MgZn3Sb2S (P4/mmm, tetragonal) by PET-MAD-S 1.6 (machine-learned potential) => bulk modulus 53 GPa
ordered In0.5Ga2.5P2 (R3m, rhombohedral) by SevenNet-0 (machine-learned potential) => bulk modulus 56 GPa
ordered Sc0.25Ga0.25Al0.5N (Pm, monoclinic) by PET-MAD-S 1.6 (machine-learned potential) => bulk modulus 182 GPa
fcc copper by GGA-PBEsol (remark: doubtful) => bulk modulus 176 GPa; vs expt.: bulk modulus = 137 GPa
Ta3Nb4N7 (I4mm, tetragonal) by PET-OMat-S (machine-learned potential) => bulk modulus 297 GPa
GaAlNP (P3m1, trigonal) by GGA-PBEsol => bulk modulus 110 GPa
B6P5As (Cm) by GFN1-xTB (tight binding) => bulk modulus 161 GPa
Zr5Bi3P (P6_3/mcm, hexagonal) by MACE-MPA-0 (machine-learned potential) => bulk modulus 105 GPa
Fe3Co2Pd2 (R3m) by EAM (force field) => bulk modulus 160 GPa
B2 MgLu (Pm-3m, cubic) by CHGNet 0.3.0 (machine-learned potential) => bulk modulus 55 GPa
ordered Cd0.5Hg0.5S0.5Se0.5 (P3m1, trigonal) by PET-OMat-S (machine-learned potential) => bulk modulus 47 GPa
ScTiN2 (P-3m1, trigonal) by PET-OMat-S (machine-learned potential) => bulk modulus 227 GPa
C15 ScAl2 by GGA-PBEsol => bulk modulus 93 GPa
ordered AlP0.8As0.2 (Imm2, orthorhombic) by GFN1-xTB (tight binding) => bulk modulus 69 GPa
SnOS (P2_13, cubic) by GGA-PBE => bulk modulus 93 GPa
Mo7CrN8 (Pmm2, orthorhombic) by MACE-MPA-0 (machine-learned potential) => bulk modulus 403 GPa